compound & space group & system & experiment & method & remark & result \\
\hline
cubic double perovskite Sr$_{2}$AlNbO$_{6}$ & - & +1.6% uniaxial strain along [110] & - & r²SCAN & - & volume 12 Å³/atom \\
ordered Cd$_{0.5}$Zn$_{0.5}$CuO$_{2}$ & P$\bar{4}$2m, tetragonal & - & - & HSE06 & doubtful: the cell and its end members may not have kept one structure & energy of mixing from Cd3ZnO4 and Cu3ZnO4 in the P-43m structure -222.2 meV/atom \\
BeHg$_{3}$Te$_{4}$ & I$\bar{4}$2m, tetragonal & - & - & r²SCAN & - & volume 32 Å³/atom \\
ordered Mg$_{0.5}$Hg$_{0.25}$Zn$_{0.25}$Se & P3m1, trigonal & - & - & rev-vdW-DF2 & doubtful: it includes the strain energy of another functional's geometry & energy of formation -0.8 eV/atom \\
Cu2SiS2Te & Imm2 & at 8 GPa & - & LDA & - & volume 18 Å³/atom \\
ordered Cd$_{0.2}$Zn$_{0.8}$O & I$\bar{4}$m2, tetragonal & - & - & MACE-MPA-0 (machine-learned potential) & - & elastic constant C44 48.65 GPa; Poisson's ratio (Hill average) 0.369; longitudinal speed of sound in a polycrystal 5.329 km/s; transverse speed of sound in a polycrystal 2.426 km/s; elastic Debye temperature 344.2 K \\
ordered Hg$_{0.25}$Mg$_{0.75}$Se$_{0.75}$Te$_{0.25}$ & P3m1, trigonal & - & - & r2SCAN+D3(BJ)-ATM & - & volume 28 Å³/atom \\
NbPd$_{6}$Ga & P4/mmm, tetragonal & - & - & MACE-MPA-0 (machine-learned potential) & - & lowest optical phonon at the zone centre (negative if imaginary) 96.47 cm⁻¹ \\
ordered Sc$_{0.75}$In$_{0.25}$N & P$\bar{4}$3m, cubic & - & - & PBEsol & - & volume 15 Å³/atom \\
Cu$_{4}$TiTe$_{4}$ & I$\bar{4}$2m, tetragonal & at 2 GPa & - & PBEsol & doubtful & mean electronic relative permittivity 14.06; long-wavelength refractive index (mean over directions) 3.750 \\
alpha-SnS & Pnma, orthorhombic & - & a = 11.188, b = 3.977, c = 4.318 Å (295 K, powder XRD, on the paper's own axes), density = 5.22 g/cm³ (orthorhombic, 298 K) & r²SCAN & - & lattice constant a 11.34 Å; lattice constant b 3.955 Å; lattice constant c 4.549 Å; density 4.908 g/cm³; mean distance to the nearest neighbour 2.638 Å; shortest distance from S to its first shell of neighbours 2.638 Å \\
CaAuSb & P63mc & - & - & PBEsol & without LO-TO splitting & top optical phonon 218 cm-1 \\
CdCl$_{2}$ & R$\bar{3}$m, rhombohedral & - & CdCl2 (hexagonal, R-3m): density = 4.05 g/cm³ & r2SCAN+D3(BJ) & - & lattice constant a 3.838 Å; density 4.087 g/cm³; mean distance to the nearest neighbour 2.639 Å; mean distance from Cl to its 3 nearest neighbours 2.639 Å \\
ScGe$_{2}$SbSe$_{5}$ & Cm, monoclinic & - & - & HLE17 & - & hole mass (harmonic mean over directions) 0.271 m_e \\
NiAs-type BaO & P63/mmc & -3% biaxial strain in the (11-20) plane, other dimensions held & unstrained BaO (Fm-3m): band gap = 4.2 eV (single crystal) & sX-LDA & - & calculated band gap 3.5 eV \\
Cs2YbCl4 & I4/mmm & +0.75% biaxial strain in the (001) plane & - & SevenNet-0+D3(BJ) (machine-learned potential) & - & lowest optical phonon at the zone centre (negative if imaginary) 28.82 cm⁻¹ \\
LiTaN$_{2}$ & I$\bar{4}$2d, tetragonal & - & - & GW (G₀W₀@r2SCAN) & - & calculated smallest direct gap 3.508 eV \\
CaY$_{3}$ & P4/mmm, tetragonal & - & - & PBEsol & - & resistivity from phonons at 300 K (in the basal plane) 65.24 μΩ cm; resistivity from phonons at 300 K (along c) 75.97 μΩ cm; electron-phonon coupling constant λ 0.471; electrons' mean free path at 300 K 2.884 nm \\
Y2CrN & R-3m & +1.5% biaxial strain in the (0001) plane & - & PBEsol+SOC & - & density of states within about 0.2 eV of the Fermi level 0.965 states/eV per atom; largest spin moment on one atom 3.775 μB; largest orbital moment on one atom, in size 0.024 μB \\
ordered Mg$_{0.75}$Zn$_{0.25}$SiAs$_{2}$ & P1, triclinic & - & - & r²SCAN & - & energy of formation -0.4 eV/atom \\
W$_{2}$MoCr & Fm$\bar{3}$m, cubic & - & - & PBEsol & - & elastic constant C44 123.6 GPa; Poisson's ratio (Hill average) 0.296; longitudinal speed of sound in a polycrystal 5.761 km/s; transverse speed of sound in a polycrystal 3.100 km/s; elastic Debye temperature 422.2 K \\
ScLiTe$_{2}$ & R3m, rhombohedral & - & - & TASK & - & hole mass (harmonic mean over directions) 0.343 m_e \\
chalcopyrite ZnGeAs$_{2}$ & - & -3% uniaxial strain along [100] & - & HSE06 & - & lowest optical phonon at the zone centre (negative if imaginary) 72.67 cm⁻¹ \\
InGaSTe$_{2}$ & Cc, monoclinic & -1.5% biaxial strain in the (001) plane, other dimensions held & - & TASK & - & calculated band gap 2.3 eV \\